First-principles data

[r2SCAN+rVV10] La4SiTe3 (space group I4/mmm): unscreened Drude plasma energy = 3.58 eV, smallest principal value of unscreened ħω_p = 3.11 eV, lowest bulk plasmon energy = 13.81 eV, total solar absorptance of an opaque surface = 63 %, visible light transmittance of a 10 nm film = 51 %, hyperbolic bandwidth = 0.00 eV
[r2SCAN] Zr2ZnGa9 (space group P4/mmm): NN Zr–Ga separation = 2.85 Å, distance between nearest gallium atoms = 2.86 Å, NN Zn–Ga separation = 2.86 Å
[r2SCAN] NbCoNiRh (space group Pmmm, orthorhombic): modulus of rigidity (G) = 125 GPa, Young's modulus = 319 GPa, negative ratio of transverse to axial strain = 0.27, volumetric mass density = 10.1 g/cc, bulk modulus = 235 GPa, universal anisotropy = 0.44
[r2SCAN+rVV10] Y5BiTe4 (space group I4/mmm, tetragonal): ω_p = 4.93 eV, rms electron group velocity at E_F = 7.33 ×10⁵ m/s, product of electrical resistivity ρ and carrier mean free path λ = 15.5 ×10⁻¹⁶ Ω m², plasma frequency along the direction where it is lowest = 4.51 eV, largest principal plasma frequency = 5.12 eV, ρλ along the most favorable axis = 14.2 ×10⁻¹⁶ Ω m²
[r2SCAN] NaSH (space group P21/m, monoclinic): modulus of rigidity (G) = 11.2 GPa, Young's modulus = 28.8 GPa, negative ratio of transverse to axial strain = 0.29, volumetric mass density = 1.83 g/cc, bulk modulus = 22.9 GPa, universal anisotropy = 0.81 [measured: NaSH (R-3m): density = 1.79 g/cm³ (298 K)]
[r2SCAN] KZnSF (space group P63mc, hexagonal): energy above the convex hull = 27 meV/atom, E_coh = 3.47 eV/atom, volumetric mass density = 3.17 g/cc
[r2SCAN] ScPaVO6 (space group C2, monoclinic): valence-band effective DOS at 300 K = 6.2e+20 cm⁻³, E(VB) − E(VB−1) in the spin channel of the valence-band maximum = 0.02 eV, energy separation between the spin-up and spin-down valence-band maxima = 1.62 eV
[r2SCAN] YCu2Ga (space group P63/mmc, hexagonal): electric field gradient V_zz at Y = -1.03 ×10²¹ V/m², η of the EFG at Y = 0.00, electric field gradient V_zz at Cu = 1.47 ×10²¹ V/m², η of the EFG at Cu = 0.00, magnitude of e²qQ/h at the Cu site = 7.80 MHz, highest nuclear quadrupole resonance frequency of copper = 3.90 MHz
[r2SCAN] Cs2H6TeO6Cl2 (space group P21/c, monoclinic): V/N = 15.6 Å³ per atom
[r2SCAN+rVV10] C33H34BLiN2O6 (space group P1, triclinic): electron effective mass at 13° from the b axis = 20 m₀, effective electron mass at 9° to the a direction = 20 m₀
[r2SCAN] ZrFe2P2 (space group I4/mmm): Im ε_inter at ħω = 0.5 eV = 39, Im ε_inter at ħω = 0.75 eV = 42, Im ε_inter at ħω = 1 eV = 33, Im ε_inter at ħω = 1.25 eV = 25, Im ε_inter at ħω = 1.5 eV = 19, Im ε_inter at ħω = 2 eV = 14
[r2SCAN] La6Pt3Ge (space group P21/m, monoclinic): DOS(E_F) = 0.95 per eV per atom
[r2SCAN+U] CoPtSbO6 (space group P-31c, trigonal): μ_Co = 2.74 μ_B, μ_Pt = 0.21 μ_B, μ_O = 0.14 μ_B
[HSE06] CaNpTiO6 (space group P-31c): calculated energy band gap = 3.60 eV
[r2SCAN] La3Mg3Ir2Au (space group P-62m): second-order elastic constant C11 = 105 GPa, second-order elastic constant C12 = 56.9 GPa, second-order elastic constant C13 = 65.4 GPa, second-order elastic constant C33 = 113 GPa, second-order elastic constant C44 = 35.9 GPa
[r2SCAN + SOC] Tl3Bi2Cl9 (space group P321, trigonal): valence-band spin splitting = 0.00 meV, spin-orbit-induced spin splitting in the conduction band = 19 meV, coefficient α of the linear-in-k spin splitting in the conduction band = 0.29 eV Å
[r2SCAN] VRhP (space group P-62m, hexagonal): net magnetic moment μ = 0.00 μB per atom
[r2SCAN+rVV10 shifted to the HSE06 gap] TlHg6Se4Br5 (space group I4/m, tetragonal): ordinary refractive index at 589 nm = 2.65, refractive index at 589 nm for light polarized along c = 2.62
[HSE06] Cs2YbMgAs2 (space group P-4m2, tetragonal): calculated energy band gap = 1.29 eV
[r2SCAN] NiSb2F8 (space group C2/c, monoclinic), 121Sb Mössbauer spectrum: isomer shift (IS) at the Sb site relative to InSb = -6.06 mm/s, eQV_zz(Sb) = 15.94 mm/s, electric field gradient V_zz at Sb = -36.4 ×10²¹ V/m², η of the EFG at Sb = 0.06
[r2SCAN] Mg5MnAu6 (space group Immm, orthorhombic): absolute local spin moment on Mn including SOC = 4.24 μ_B
[r2SCAN] RbInP2O7 (space group P21/c, monoclinic): V/N = 14.8 Å³ per atom [measured: volume = 14.66 Å³/atom (293 K, diffraction)]
[r2SCAN+rVV10 shifted to the HSE06 gap] Na2AgPaCl8 (space group P2/m, monoclinic): refractive index in the long-wavelength limit = 1.79, electronic dielectric constant = 3.21, 589 nm refractive index = 1.88, long-wavelength birefringence = 0.094, birefringence value (Δn) at λ = 589 nm = 0.203, threshold energy for direct absorption of 1 per micrometer = 2.39 eV
[r2SCAN shifted to the HSE06 gap] HoZnAsO (space group P4/nmm, tetragonal): ordinary refractive index at 589 nm = 3.51, refractive index at 589 nm for light polarized along c = 3.18
[r2SCAN] SrInF5 (space group C2/c, monoclinic): hole effective mass along a direction 23° from [10−1] = 2.1 m₀, hole effective mass along a direction 9° from [101] = 10 m₀, hole effective mass along b = 21 m₀
[r2SCAN] Ru2NbGe (space group I4/mmm, tetragonal): ω_p = 4.29 eV, rms electron group velocity at E_F = 5.05 ×10⁵ m/s, product of electrical resistivity ρ and carrier mean free path λ = 13.7 ×10⁻¹⁶ Ω m², plasma frequency along the direction where it is lowest = 2.49 eV, largest principal plasma frequency = 6.53 eV, ρλ along the most favorable axis = 5.85 ×10⁻¹⁶ Ω m²
[HSE06] CaYSe2F (space group P4/nmm): calculated minimum direct band gap = 0.64 eV, bandgap calculated with spin–orbit coupling (SOC) = 0.48 eV, calculated SOC-corrected minimum direct gap = 0.52 eV
[r2SCAN shifted to the HSE06 gap] YCuZnAs2 (space group P3m1, trigonal): refractive index in the long-wavelength limit = 3.88, electronic dielectric constant = 15.0, 589 nm refractive index = 4.80, long-wavelength birefringence = 0.106, birefringence value (Δn) at λ = 589 nm = 0.291, threshold energy for direct absorption of 1 per micrometer = 1.32 eV
[r2SCAN] ThRu2GeSi (space group I4mm): ω_p = 4.38 eV, rms electron group velocity at E_F = 5.44 ×10⁵ m/s, product of electrical resistivity ρ and carrier mean free path λ = 14.8 ×10⁻¹⁶ Ω m², plasma frequency along the direction where it is lowest = 3.45 eV, largest principal plasma frequency = 5.82 eV, ρλ along the most favorable axis = 9.13 ×10⁻¹⁶ Ω m²
[r2SCAN] Y2IrSi (space group P21/m): average Bader volume of Y = 16.2 Å^3, average Bader volume of Ir = 31.3 Å^3, average Bader volume of Si = 24.8 Å^3
[r2SCAN] Li3Mg(CO3)(PO4) (space group P21): energy above the convex hull = 52 meV/atom, E_coh = 5.26 eV/atom, volumetric mass density = 2.54 g/cc
[r2SCAN+rVV10] Sr2Au2Sb (space group Immm, orthorhombic): average Bader volume of Sr = 19.3 Å^3, average Bader volume of Au = 30.3 Å^3, average Bader volume of Sb = 36.0 Å^3